DFT results

Calculations on titanium on the tin site in SnSiO4 (space group P-42_1m, tetragonal) (1 in 4) with DFT (PBEsol) yield a calculated max. energy gap near EF of 1.742 eV and a calculated occupied-unoccupied gap of 1.742 eV.
With DFT (PBE), we obtain for Pt2GeCO2 (space group Pc) a calculated max. energy gap near EF of 0.766 eV and a calculated occupied-unoccupied gap of 0.766 eV.
With PBE0@PBE, we obtain for a neutral fluorine vacancy in rutile magnesium difluoride (space group P4_2/mnm, tetragonal) (under +1.5% of biaxial strain in the (001) plane, 24-atom cell) a calculated max. energy gap near EF of 6.164 eV, a calculated occupied-unoccupied gap of 2.089 eV, a total magnetic moment per cell of 1 μ_B and a maximum local spin moment of 0.039 μ_B. In experiments on undoped MgF2 (P42/mnm), the band gap is 12.4 eV (reflectance).
With DFT (r2SCAN), we obtain for a neutral lithium interstitial defect in GeC7 (space group P-43m, cubic) (64-atom cell) a calculated max. energy gap near EF of 2.521 eV and a calculated occupied-unoccupied gap of 0.000 eV.
With DFT (PBE), we obtain for a neutral lead antisite on the antimony site in rosiaite (lead metaantimonate) (27-atom cell) a calculated max. energy gap near EF of 1.753 eV and a calculated occupied-unoccupied gap of 0.000 eV. When undoped PbSb2O6 (P-31m) is measured, the band gap is 3.54 eV (powder, UV-vis diffuse reflectance).
Calculations on a neutral tellurium vacancy in cubic zinc telluride (32-atom cell) with DFT (r2SCAN) yield a calculated max. energy gap near EF of 1.948 eV and a calculated occupied-unoccupied gap of 1.948 eV. In the lab, undoped ZnTe (F-43m) shows a band gap of 2.28 eV (298 K).
Calculations on lithium on the magnesium site (site 1 of 2) in clinoenstatite-type magnesium metagermanate (25% Li) with DFT (PBE) yield a calculated max. energy gap near EF of 2.359 eV and a calculated occupied-unoccupied gap of 0.326 eV. Experiment gives undoped MgGeO3 (Pbca) an optical gap of 5.68 eV (polycrystal, 295 K, diffuse reflectance).
Calculations on Sc4YN5 (space group C2/m, monoclinic) with HSE03 yield a calculated max. energy gap near EF of 0.791 eV and a calculated occupied-unoccupied gap of 0.791 eV.
Calculations on tin on the aluminum site in aluminum orthoniobate (space group Pbcn, orthorhombic) (1 in 8) with DFT (PBEsol) (remark: doubtful: the moment doesn't fit the electron count, so bands are partly filled on this k-mesh) yield a calculated max. energy gap near EF of 2.673 eV and a calculated occupied-unoccupied gap of 0.000 eV.
With DFT-LDA, we obtain for Bi substituting for Zn in InGaZnO4 (space group R3m) (1 in 4) a calculated max. energy gap near EF of 1.067 eV and a calculated occupied-unoccupied gap of 0.000 eV. In the lab, undoped InGaZnO4 (R-3m) shows a band gap of 3.27 eV (powder, optical gap).
With PBE0, we obtain for Hf2ZrSe6 (space group P-3m1, trigonal) a calculated max. energy gap near EF of 1.440 eV and a calculated occupied-unoccupied gap of 1.440 eV.
Calculations on a neutral Te vacancy in a sheet of Sc2SeTe2 (35-atom cell) with DFT (PBE) yield a calculated max. energy gap near EF of 0.475 eV and a calculated occupied-unoccupied gap of 0.000 eV.
With GFN1-xTB (tight binding), we obtain for arsenic on the sulfur site in WSSe (space group P-6m2, hexagonal) (1 in 8) a calculated max. energy gap near EF of 0.501 eV and a calculated occupied-unoccupied gap of 0.000 eV. As measured, WSSe (P3m1) has an optical gap of 1.84 eV (film, 1 layer, photoluminescence band centre).
With DFT (r2SCAN), we obtain for AlGaN2 (space group P-4m2) a calculated max. energy gap near EF of 3.259 eV and a calculated occupied-unoccupied gap of 3.259 eV.
Calculations on chlorine on the sulfur site in a sheet of stannic sulfide (1 in 24) with DFT (PBEsol) yield a calculated max. energy gap near EF of 1.397 eV and a calculated occupied-unoccupied gap of 0.000 eV.
Calculations on a neutral tellurium vacancy in rock-salt strontium monotelluride (space group Fm-3m, cubic) (32-atom cell) with PBEsol+D3(BJ) yield a calculated max. energy gap near EF of 1.486 eV and a calculated occupied-unoccupied gap of 0.441 eV. Experiment gives undoped SrTe (Fm-3m) a smallest direct gap of 3.6 eV (optical spectroscopy).
With LAK, we obtain for germanium on the gallium site in CrGaO3 (space group R3c, rhombohedral) (25% Ge) a calculated max. energy gap near EF of 2.576 eV and a calculated occupied-unoccupied gap of 0.000 eV.
With DFT (PBE), we obtain for antimony on the germanium site (site 2 of 2) in GeSi2N4 (space group Pm, monoclinic) (1 in 4) a calculated max. energy gap near EF of 1.731 eV and a calculated occupied-unoccupied gap of 0.132 eV.
With PBEsol+D3(BJ), we obtain for a neutral sulfur vacancy in silver bismuth sulphide (space group R-3m, rhombohedral) (28-atom cell) a calculated max. energy gap near EF of 0.571 eV and a calculated occupied-unoccupied gap of 0.571 eV. Experimentally, undoped AgBiS2 (cubic distorted rocksalt, Fm-3m) has an optical gap of 0.9 eV (bulk).
With DFT (r2SCAN), we obtain for InGaN2 (space group Cm) a calculated max. energy gap near EF of 0.802 eV and a calculated occupied-unoccupied gap of 0.802 eV. In experiments on In0.5Ga0.5N (alloy, wurtzite, P63mc), the band gap is 1.75 eV (film, 295 K, optical absorption).
With DFT-LDA, we obtain for zinc-blende gallium monoarsenide (space group F-43m, cubic) a calculated max. energy gap near EF of 0.453 eV and a calculated occupied-unoccupied gap of 0.453 eV. Measurements on it find a band gap of 1.43 eV (sphalerite, at Γ).
Calculations on a neutral O vacancy (site 1 of 6) in Hf3ZrO8 (space group Pmm2) (48-atom cell) with DFT (PBE) yield a calculated max. energy gap near EF of 2.689 eV and a calculated occupied-unoccupied gap of 1.221 eV.
With DFT (r2SCAN), we obtain for a neutral Cu vacancy in CuCrS2 (space group R3m) (28-atom cell) (remark: doubtful: the moment doesn't fit the electron count, so bands are partly filled on this k-mesh) a calculated max. energy gap near EF of 0.624 eV and a calculated occupied-unoccupied gap of 0.000 eV. In the lab, CuCrS2 (R3m) shows a band gap of 0.83 eV (nanostructure, UV-vis-NIR absorption).
Calculations on cadmium monoxide (space group Fm-3m, cubic) with HSEsol yield a calculated max. energy gap near EF of 0.826 eV and a calculated occupied-unoccupied gap of 0.826 eV. Measurements on it find an optical gap of 2.5 eV.